Computed values

Formula	Symmetry	Case	Functional	Result
Ca₂P₂Se₆	R3̄, no. 148	-	PBEsol ΔSCF, scaled to measurement	estimated E_abs (Ce³⁺, lowest 4f→5d) 2.99 eV
Nb2WO6(SeO3)2	C2	(001) surface	r2SCAN+rVV10	depth of the valence band maximum below the vacuum level in semilocal DFT 6.76 eV; semi-local DFT electron affinity (EA) 3.14 eV
Co2Ni3Al4	P-31m	(10-10) surface	RPBE	energy of hydrogen adsorption with the revised Perdew–Burke–Ernzerhof (RPBE) functional -0.38 eV; DFT-RPBE CH₃ adsorption energy 0.97 eV; E_ads(H) − E_ads(CH₃) (RPBE) -1.36 eV
KInCl₂	Cmcm, no. 63	(010) surface	r2SCAN+rVV10	ionization potential 5.1 eV